{"compound": "chalcopyrite zinc germanium diarsenide", "space_group": "I-42d, no. 122", "system": "substitutional Si impurity at the As site (Si_As), +3% (001) epitaxial strain, dopant fraction 1/16", "method": "DFT-PBEsol", "length of lattice vector a [Å]": 5.829, "c [Å]": 10.82, "average of the 4 shortest interatomic distances from the doping site [Å]": 2.409, "relative variation of the volume per atom [%]": -0.261}
{"compound": "SnPtSSe3", "space_group": "P3m1, no. 156", "system": "neutral missing Sn atom (v_Sn), 24-atom simulation cell, with respect to the elemental phases", "method": "SevenNet-l3i5 (machine-learned potential)", "remark": "doubtful: it includes the strain energy of another functional's geometry", "energy of formation [eV]": 3.06}
{"compound": "Pb", "space_group": "Fm-3m", "system": "(001) surface, 7.4 Å film", "method": "PW91", "remark": "doubtful", "electronic density of states near the Fermi level (within about 0.2 eV) [states/eV per atom]": 0.814}
{"compound": "alpha-AuTi3", "space_group": "Pm-3m", "system": "(111) surface, 11.6 Å film", "method": "PET-OMAD-S (machine-learned potential)", "surface energy σ [J m-2]": 1.88}
{"compound": "lithium tetrachlorogallate", "space_group": "C2/m, no. 12", "system": "2D form, 1L", "method": "PBE+D3(BJ)", "average nearest-neighbour interatomic distance [Å]": 2.390, "out-of-plane distance between the outermost atoms [Å]": 2.803, "length of lattice vector a [Å]": 3.542, "unit-cell parameter b [Å]": 6.132}
{"compound": "ScBiSSeTe", "system": "2D form", "method": "DFT-HSE06", "remark": "doubtful", "EA [eV]": 4.65}
{"compound": "WReS4", "space_group": "C2/m", "system": "sheet, 2 layers", "method": "rev-vdW-DF2", "electronic density of states near the Fermi level (within about 0.2 eV) [states/eV per atom]": 0.456}
{"compound": "Sr4MgZnN4", "space_group": "Cmmm, no. 65", "system": "neutral missing N atom (v_N) (next to 1 Mg), 30-atom simulation cell, with respect to the elemental phases", "method": "DFT-PBEsol", "energy of formation [eV]": 1.31}
{"compound": "Li4Ag4SO3", "space_group": "Imm2, no. 44", "method": "SevenNet-0 (machine-learned potential)", "ΔHf [eV/atom]": -0.90}
{"compound": "zinc-blende BP", "space_group": "F-43m", "system": "(110) surface, 9.6 Å film", "method": "DFT-r2SCAN", "remark": "doubtful: it includes the strain energy of another functional's geometry", "surface energy σ [J m-2]": 2.11}
{"compound": "YAlTaNbO8", "space_group": "P2, no. 3", "method": "DFT-PBE", "mh* (harmonic average over directions) [m_0]": 1.892}
{"compound": "(110)-oriented 3C-aluminium nitride surface", "system": "film 7.7 angstroms in thickness", "method": "DFT-PBEsol", "surface energy σ [J m-2]": 2.45}
{"compound": "Ga4AlAs4Sb", "space_group": "Cm", "system": "(010) surface, 4.1 Å film", "method": "DFT-PBE", "valence band maximum below the vacuum level [eV]": 5.07}
{"compound": "magnesium monoxide", "space_group": "F-43m, no. 216", "method": "PBE+D3(BJ)", "average volume per atom [Å^3/atom]": 11.9, "expt.": "MgO (Fm-3m): volume = 9.34 Å³/atom (296 K, diffraction)"}
{"compound": "(001)-oriented cristobalite-type germanium(IV) oxide surface", "space_group": "P4_12_12, no. 92", "system": "film 10.8 angstroms in thickness", "method": "SCAN", "EA [eV]": 5.65}
{"compound": "WMo2VS8", "space_group": "Pmm2", "system": "As substituting for S (next to 1 Mo and 2 W), 6.25% As", "method": "r²SCAN+rVV10", "remark": "doubtful", "electronic density of states near the Fermi level (within about 0.4 eV) [states/eV per atom]": 0.354}
{"compound": "Y2Ru3Ni", "space_group": "R-3m, no. 166", "system": "neutral interstitial H atom (H_i), 24 atoms per supercell", "method": "DFT-PBEsol", "displacement d_max of the most displaced host atom [Å]": 0.109}
{"compound": "(001)-oriented HgSb4 surface", "space_group": "P2_1/c, no. 14", "system": "film 9.5 angstroms in thickness", "method": "DFT-PBE", "surface energy σ [J m-2]": 0.31}
{"compound": "(111)-oriented L12 MnNi3 surface", "system": "film 8.1 angstroms in thickness", "method": "DFT (LDA)", "electronic density of states near the Fermi level (within about 0.2 eV) [states/eV per atom]": 1.531, "electron spin polarization in an energy window around EF [%]": 0.03, "largest local spin magnetic moment μ_spin [μ_B]": 3.247}
{"compound": "hcp osmium", "system": "neutral interstitial C atom (C_i), 36-atom simulation cell, with respect to the elemental phases", "method": "DFT-PBEsol", "remark": "doubtful", "energy of formation [eV]": 3.09}
{"compound": "Sr4HfZrO8", "space_group": "P2/m, no. 10", "method": "SevenNet-l3i5 (machine-learned potential)", "compression modulus [GPa]": 111}
{"compound": "Sc3CuS3Se2", "space_group": "P-62m, no. 189", "method": "DFT-PBE", "one-third of the trace of the high-frequency dielectric tensor": 6.096, "isotropically averaged refractive index n(λ → ∞)": 2.469}
{"compound": "SrCa2Ga3Ge3H3", "space_group": "R3, no. 146", "method": "DFT-PBEsol", "ΔHf [eV/atom]": -0.50}
{"compound": "(100)-oriented ZrLi surface", "space_group": "P4/nmm, no. 129", "system": "film 7.5 angstroms in thickness", "method": "DFT-r2SCAN", "remark": "doubtful: it includes the strain energy of another functional's geometry", "surface energy σ [J m-2]": 1.20}
{"compound": "(100)-oriented zirconium silicon telluride surface", "space_group": "P4/nmm, no. 129", "system": "film 14.9 angstroms in thickness", "method": "PET-OMAD-S (machine-learned potential)", "surface energy σ [J m-2]": 1.48}
{"compound": "(10-10)-oriented wurtzite indium mononitride surface", "system": "film 12.3 angstroms in thickness", "method": "HSEsol", "computed energy band gap [eV]": 0.87, "expt.": "bulk InN (P63mc): band gap = 0.7 eV (photoluminescence)"}
{"compound": "(11-20)-oriented Mg5S3Se2 surface", "space_group": "R3m, no. 160", "system": "film 8.2 angstroms in thickness", "method": "PBE+D3(BJ)", "EA [eV]": 3.11}
{"compound": "Na2TaNbO6", "space_group": "R-3, no. 148", "system": "neutral Na on the Ta site (Na_Ta), 40 atoms per supercell", "method": "DFT-PBEsol", "total spin magnetic moment of the cell [μ_B]": 4, "largest local spin magnetic moment μ_spin [μ_B]": 0.360}
{"compound": "β-CeIr2Si2", "system": "neutral missing Si atom (v_Si) (5-fold site), 30-atom simulation cell, with respect to the elemental phases", "method": "PET-OMat-S (machine-learned potential)", "energy of formation [eV]": 3.68}
{"compound": "CaMg7Si4", "space_group": "P-43m, no. 215", "method": "DFT-PBE", "aggregate compressional wave velocity VP [km/s]": 7.173, "polycrystalline transverse sound velocity [km/s]": 4.388, "Debye characteristic temperature from elastic data [K]": 510.7}
{"compound": "LiCu3", "space_group": "I4/mmm, no. 139", "system": "neutral missing Cu atom (v_Cu) (site 2 of 2), 32 atoms per supercell", "method": "DFT-PBEsol", "remark": "doubtful", "electronic density of states near the Fermi level (within about 0.4 eV) [states/eV per atom]": 0.317}
{"compound": "TaTiHf4Nb2Si8", "space_group": "Cmmm, no. 65", "method": "DFT-r2SCAN", "mean separation ⟨d⟩ between tantalum and its 4 closest neighbors [Å]": 2.608}